Computed values

With DFT-PBEsol, we obtain for Mg2PdTi2 (No. 139) an elastic constant C33 of 135.0 GPa, an elastic constant C44 of 62.04 GPa, a Poisson's ratio (Hill average) of 0.292, a longitudinal speed of sound in a polycrystal of 5.279 km/s, a transverse speed of sound in a polycrystal of 2.863 km/s and an elastic Debye temperature of 364.7 K.
Calculations on K2O4W (No. 121) with DFT-PBEsol yield an elastic constant C33 of 19.37 GPa, an elastic constant C44 of 3.45 GPa, a Poisson's ratio (Hill average) of 0.400, a longitudinal speed of sound in a polycrystal of 2.819 km/s, a transverse speed of sound in a polycrystal of 1.150 km/s and an elastic Debye temperature of 131.8 K.
Calculations on CHf2Se (No. 194) with DFT-PBEsol yield an elastic constant C33 of 329.0 GPa, an elastic constant C44 of 148.6 GPa, a Poisson's ratio (Hill average) of 0.211, a longitudinal speed of sound in a polycrystal of 5.310 km/s, a transverse speed of sound in a polycrystal of 3.212 km/s and an elastic Debye temperature of 424.5 K.
Calculations on N5Ta4V (No. 187) with DFT-PBEsol yield an elastic constant C33 of 867.5 GPa, an elastic constant C44 of 247.8 GPa, a Poisson's ratio (Hill average) of 0.211, a longitudinal speed of sound in a polycrystal of 7.129 km/s, a transverse speed of sound in a polycrystal of 4.313 km/s and an elastic Debye temperature of 653.9 K.
Calculations on ordered Mg0.5Zn0.5BeS2 (No. 111) with DFT-PBEsol yield an elastic constant C33 of 126.3 GPa, an elastic constant C44 of 46.23 GPa, a highest zone-centre vibration of the computed cell of 559.1 cm⁻¹, a Poisson's ratio (Hill average) of 0.298, a longitudinal speed of sound in a polycrystal of 6.780 km/s and a transverse speed of sound in a polycrystal of 3.635 km/s.
Calculations on NScZr (No. 187) with DFT-HSE06 yield an elastic constant C33 of 238.7 GPa, an elastic constant C44 of 41.17 GPa, a Poisson's ratio (Hill average) of 0.255, a longitudinal speed of sound in a polycrystal of 6.614 km/s, a transverse speed of sound in a polycrystal of 3.791 km/s and an elastic Debye temperature of 499.7 K.
With DFT-PBEsol, we obtain for AgAl5Y3 (No. 189) an elastic constant C33 of 138.7 GPa, an elastic constant C44 of 80.54 GPa, a Poisson's ratio (Hill average) of 0.220, a longitudinal speed of sound in a polycrystal of 5.920 km/s, a transverse speed of sound in a polycrystal of 3.546 km/s and an elastic Debye temperature of 426.6 K.
Calculations on La2O6ScY (No. 187) with vdW-DF3-opt2 yield an elastic constant C33 of 328.0 GPa, an elastic constant C44 of 24.77 GPa, a highest zone-centre vibration of the computed cell of 635.9 cm⁻¹, an energy of mixing from LaYO3 and LaScO3 in the P-6m2 structure of 16.12 meV/atom, a Poisson's ratio (Hill average) of 0.351 and a longitudinal speed of sound in a polycrystal of 5.979 km/s.
With DFT-PBEsol, we obtain for magnesite (CMgO3) (No. 167) (at 5 GPa) an elastic constant C33 of 173.9 GPa, an elastic constant C44 of 65.69 GPa, a Poisson's ratio (Hill average) of 0.269, a longitudinal speed of sound in a polycrystal of 8.687 km/s, a transverse speed of sound in a polycrystal of 4.886 km/s and an elastic Debye temperature of 780.8 K. In the lab, CMgO3 (R-3c) at ambient pressure shows a C33 of 156 GPa (ultrasonic) and a Debye temperature of 746.8 K (single crystal, 298 K, from elastic constants, Hill average from single-crystal elastic constants, ultrasonic pulse). In the lab, CMgO3 (calcite type, R-3c) at ambient pressure shows a Poisson's ratio of 0.251 (298 K, Hill average from measured single-crystal stiffnesses, ultrasonic pulse) and a transverse speed of sound of 4.751 km/s (298 K, Hill average from measured single-crystal stiffnesses, ultrasonic pulse). In the lab, CMgO3 (magnesite, R-3c) at ambient pressure shows a C44 of 54.8 GPa and a longitudinal speed of sound of 8.2 km/s.
Calculations on Mo3W5 (I-4m2) with DFT-PBEsol yield an elastic constant C33 of 537.3 GPa, an elastic constant C44 of 136.2 GPa, a Poisson's ratio (Hill average) of 0.293, a longitudinal speed of sound in a polycrystal of 5.599 km/s, a transverse speed of sound in a polycrystal of 3.027 km/s and an elastic Debye temperature of 402.9 K.
Calculations on Br6CdInRb (No. 149) with DFT-PBEsol yield an elastic constant C33 of 12.15 GPa, an elastic constant C44 of 5.42 GPa, a Poisson's ratio (Hill average) of 0.331, a longitudinal speed of sound in a polycrystal of 2.245 km/s, a transverse speed of sound in a polycrystal of 1.129 km/s and an elastic Debye temperature of 114.1 K.
Calculations on PtS3Se3Ti2 (No. 156) with HSE06+D3(BJ) yield an elastic constant C33 of 53.25 GPa, an elastic constant C44 of 24.75 GPa and a Poisson's ratio (Hill average) of 0.218.
With DFT-PBEsol, we obtain for In7N3Sb4 (No. 146) an elastic constant C33 of 116.3 GPa, an elastic constant C44 of 20.12 GPa, a Poisson's ratio (Hill average) of 0.337, a longitudinal speed of sound in a polycrystal of 3.901 km/s, a transverse speed of sound in a polycrystal of 1.935 km/s and an elastic Debye temperature of 223.4 K.
Calculations on Al2Ir2NiPt (No. 99) with DFT-PBEsol yield an elastic constant C33 of 308.4 GPa, an elastic constant C44 of 139.9 GPa, a Poisson's ratio (Hill average) of 0.322, a longitudinal speed of sound in a polycrystal of 5.092 km/s, a transverse speed of sound in a polycrystal of 2.609 km/s and an elastic Debye temperature of 368.3 K.
Calculations on ordered Zr0.5Ti0.25Hf0.25N (No. 156) with DFT-PBEsol yield an elastic constant C33 of 572.3 GPa, an elastic constant C44 of 112.8 GPa, a Poisson's ratio (Hill average) of 0.258, a longitudinal speed of sound in a polycrystal of 7.412 km/s, a transverse speed of sound in a polycrystal of 4.231 km/s and an elastic Debye temperature of 627.6 K.
With DFT-PBEsol, we obtain for Zr3C2N (I4/mmm) an elastic constant C33 of 530.2 GPa, an elastic constant C44 of 167.2 GPa, a Poisson's ratio (Hill average) of 0.204, a longitudinal speed of sound in a polycrystal of 8.422 km/s, a transverse speed of sound in a polycrystal of 5.134 km/s and an elastic Debye temperature of 728.5 K.
With DFT-PBEsol, we obtain for AlCs2H5 (No. 123) an elastic constant C33 of 53.57 GPa, an elastic constant C44 of 21.01 GPa, a Poisson's ratio (Hill average) of 0.187, a longitudinal speed of sound in a polycrystal of 3.528 km/s, a transverse speed of sound in a polycrystal of 2.190 km/s and an elastic Debye temperature of 270.1 K.
With DFT-PBEsol, we obtain for Nb2PdPt (No. 123) an elastic constant C33 of 396.6 GPa, an elastic constant C44 of 146.3 GPa, a Drude plasma energy (mean over directions) of 6.538 eV, a Drude plasma energy (in the basal plane) of 6.554 eV, a Drude plasma energy (along c) of 6.505 eV and a resistivity times mean free path, ρλ (mean over directions) of 7.899 10⁻¹⁶ Ω m².
With DFT-HSE06, we obtain for AgCuSb (No. 129) an elastic constant C33 of 141.9 GPa, an elastic constant C44 of 23.16 GPa, a Poisson's ratio (Hill average) of 0.354, a longitudinal speed of sound in a polycrystal of 3.695 km/s, a transverse speed of sound in a polycrystal of 1.756 km/s and an elastic Debye temperature of 221.4 K.
With DFT-PBEsol, we obtain for AsPd5Zn (No. 123) an elastic constant C33 of 229.4 GPa, an elastic constant C44 of 76.74 GPa, a Poisson's ratio (Hill average) of 0.344, a longitudinal speed of sound in a polycrystal of 4.934 km/s, a transverse speed of sound in a polycrystal of 2.406 km/s and an elastic Debye temperature of 325.9 K.
With SOGGA, we obtain for AlBr4Cu (No. 82) an elastic constant C33 of 21.30 GPa, an elastic constant C44 of 11.78 GPa, a Poisson's ratio (Hill average) of 0.182, a longitudinal speed of sound in a polycrystal of 2.142 km/s, a transverse speed of sound in a polycrystal of 1.336 km/s and an elastic Debye temperature of 143.8 K.
Calculations on CF2N2Sr2 (No. 164) with HISS yield an elastic constant C33 of 129.8 GPa, an elastic constant C44 of 12.12 GPa, a Poisson's ratio (Hill average) of 0.359, a longitudinal speed of sound in a polycrystal of 5.160 km/s, a transverse speed of sound in a polycrystal of 2.417 km/s and an elastic Debye temperature of 316.7 K.
Calculations on TaZrMoS6 (P3m1) with rVV10 yield an elastic constant C33 of 52.06 GPa, an elastic constant C44 of 8.99 GPa and a Poisson's ratio (Hill average) of 0.288.
Calculations on Cl6SnZr (No. 148) with HSEsol yield an elastic constant C33 of 31.20 GPa, an elastic constant C44 of 16.20 GPa, a Poisson's ratio (Hill average) of 0.233, a longitudinal speed of sound in a polycrystal of 3.013 km/s, a transverse speed of sound in a polycrystal of 1.778 km/s and an elastic Debye temperature of 194.5 K.
Calculations on CrHfN3W (No. 156) with DFT-PBEsol yield an elastic constant C33 of 707.4 GPa, an elastic constant C44 of 138.1 GPa, a Poisson's ratio (Hill average) of 0.260, a longitudinal speed of sound in a polycrystal of 6.706 km/s, a transverse speed of sound in a polycrystal of 3.819 km/s and an elastic Debye temperature of 588.5 K.
With DFT-PBEsol, we obtain for IrNiSi4 (No. 166) an elastic constant C33 of 271.2 GPa, an elastic constant C44 of 48.95 GPa, a Drude plasma energy (mean over directions) of 5.012 eV, a Drude plasma energy (in the basal plane) of 5.146 eV, a Drude plasma energy (along c) of 4.733 eV and a resistivity times mean free path, ρλ (mean over directions) of 16.89 10⁻¹⁶ Ω m².
With DFT-PBEsol, we obtain for MoPt8 (No. 139) an elastic constant C33 of 392.4 GPa, an elastic constant C44 of 121.2 GPa, a Poisson's ratio (Hill average) of 0.349, a longitudinal speed of sound in a polycrystal of 4.543 km/s, a transverse speed of sound in a polycrystal of 2.186 km/s and an elastic Debye temperature of 296.7 K.
With DFT-PBEsol, we obtain for InPt2SrZn (No. 119) an elastic constant C33 of 158.8 GPa, an elastic constant C44 of 26.92 GPa, a Drude plasma energy (mean over directions) of 5.559 eV, a Drude plasma energy (in the basal plane) of 5.473 eV, a Drude plasma energy (along c) of 5.727 eV and a resistivity times mean free path, ρλ (mean over directions) of 13.10 10⁻¹⁶ Ω m².
Calculations on Ag2Cu3Zn (No. 123) with DFT-PBEsol yield an elastic constant C33 of 141.3 GPa, an elastic constant C44 of 74.21 GPa, a Poisson's ratio (Hill average) of 0.382, a longitudinal speed of sound in a polycrystal of 4.368 km/s, a transverse speed of sound in a polycrystal of 1.907 km/s and an elastic Debye temperature of 269.5 K.
Calculations on Ga2HfPt4Y (No. 187) with DFT-PBEsol yield an elastic constant C33 of 241.4 GPa, an elastic constant C44 of 55.46 GPa, a Poisson's ratio (Hill average) of 0.345, a longitudinal speed of sound in a polycrystal of 4.153 km/s, a transverse speed of sound in a polycrystal of 2.020 km/s and an elastic Debye temperature of 260.0 K.
With DFT-PBEsol, we obtain for I2Li4O (No. 139) an elastic constant C33 of 21.97 GPa, an elastic constant C44 of 17.18 GPa, a Poisson's ratio (Hill average) of 0.208, a longitudinal speed of sound in a polycrystal of 3.461 km/s, a transverse speed of sound in a polycrystal of 2.103 km/s and an elastic Debye temperature of 264.6 K.
With DFT-PBEsol, we obtain for Ba2SrIn2 (P-3m1) an elastic constant C33 of 37.33 GPa, an elastic constant C44 of 10.08 GPa, a Drude plasma energy (mean over directions) of 1.986 eV, a Drude plasma energy (in the basal plane) of 2.007 eV, a Drude plasma energy (along c) of 1.943 eV and a resistivity times mean free path, ρλ (mean over directions) of 42.53 10⁻¹⁶ Ω m².